Calculated properties

## SeSnTe (space group P1, triclinic)
LDA results
average DOS within approximately ±0.4 eV of the Fermi level: 0.513 states/eV per atom

## RuSi2 (space group Immm)
r2SCAN results
formation enthalpy: -0.34 eV atom⁻¹
observed: RuSi2 (phase not stated): formation enthalpy = -16 kcal/mol (298 K)

## H4MnAs3NS6 (space group R3), +2.25% biaxial strain in the (0001) plane, other dimensions held
PBEsol+DMFT results
calculated band gap: 2.74 eV
observed: unstrained H4MnAs3NS6 (R3): band gap = 2.08 eV (optical absorption edge)

## BeMg₃S₂Se₂ (space group R3m, rhombohedral), biaxially strained by -0.75% in the (101̄0) plane
r2SCAN results
electron band mass: 0.27 m₀

## M-niobium pentoxide, [110] axis strained by +2%, remaining dimensions unchanged
PBEsol results
calculated band gap: 1.63 eV
observed: unstrained Nb2O5 (amorphous): band gap = 3.4 eV

## CoCu₂O₂S₂Sr₂ (space group I4/mmm, tetragonal)
HSE06 results
calculated band gap: 0.00 eV

## CoGa₃Ti₄ (space group Pmm2, orthorhombic)
BEEF-vdW results
average DOS within approximately ±0.2 eV of the Fermi level: 0.822 states/eV per atom

## H₄O₂SSeSn₂ (space group Pc, monoclinic)
DSH results
calculated band gap: 3.98 eV

## Al₄As₃Ga₂N₃ (space group P3m1, trigonal)
MACE-MPA-0 (machine-learned potential) results
formation enthalpy: -0.44 eV atom⁻¹

## Ag₂Cu₂Pt₃ (space group C2/m, monoclinic)
r2SCAN results
lowest zone-center optical phonon frequency (negative if imaginary): 76.08 cm⁻¹

## sodium hydrogen selenide (NaHSe) (space group P4/nmm, tetragonal), at the lattice parameters of NaHS
HSE06+D3 results
remark: doubtful: two programs disagree under rev-vdW-DF2
calculated smallest direct gap: 3.595 eV

## Nb₂Pd₃Pt (space group Pmm2, orthorhombic)
PET-OMAD-S (machine-learned potential) results
remark: without LO-TO splitting
maximum zone-center phonon frequency (no LO-TO splitting): 211 cm⁻¹

## Se₄V₂Zn (space group C2/m, monoclinic), biaxially strained by +0.5% in the (001) plane
r2SCAN results
average DOS within approximately ±0.2 eV of the Fermi level: 0.435 states/eV per atom
E_strain: 0.390 meV/atom
average in-plane stress (tensile positive): 0.731 GPa

## rubidium lead trichloride (RbPbCl₃) (space group I4/mcm, tetragonal)
r2SCAN+SOC results
average volume per atom: 34.1 A^3/atom

## BCuGe₄N₄ (space group P4̄3m, cubic)
HSE06 results
ρ: 2.596 g/cm3

## ClPrS (space group P4/nmm, tetragonal)
HSE06 results
calculated band gap: 1.70 eV

## CrLuRh₆ (space group P4/mmm, tetragonal)
LDA results
average volume per atom: 13.9 A^3/atom

## Ni₅Ti₂ (space group R3̄m, rhombohedral)
PBEsol results
average volume per atom: 11.9 A^3/atom

## Mg₇Sn (space group P6̄m2, hexagonal)
OFR2 results
calculated band gap: 0.00 eV

## ScGe2BiTe5 (space group P3m1), -3% biaxial strain in the (0001) plane
r2SCAN+rVV10 results
remark: doubtful: two programs disagree under rev-vdW-DF2
electron band mass: 0.63 m₀

## ordered CuIn₀.₅Al₀.₅Se₂ (space group Ama2, orthorhombic)
SCAN results
remark: doubtful: it includes the strain energy of another functional's geometry
ΔE relative to the I4̄2m configuration: 35.65 meV/atom

## ordered Mg₀.₈Zn₀.₂Se₀.₂Te₀.₈ (space group Cm, monoclinic), biaxially strained by +0.75% in the (001) plane
HSE06 results
remark: doubtful
orientationally averaged effective hole mass (harmonic average): 0.420 m₀

## CrNb₃ (space group C2/m, monoclinic)
HSE06 results
formation enthalpy: 0.30 eV atom⁻¹

## HfZrI4Cl2 (space group C2), -2% biaxial strain in the (001) plane
optB88-vdW results
remark: doubtful
average DOS within approximately ±0.2 eV of the Fermi level: 0.507 states/eV per atom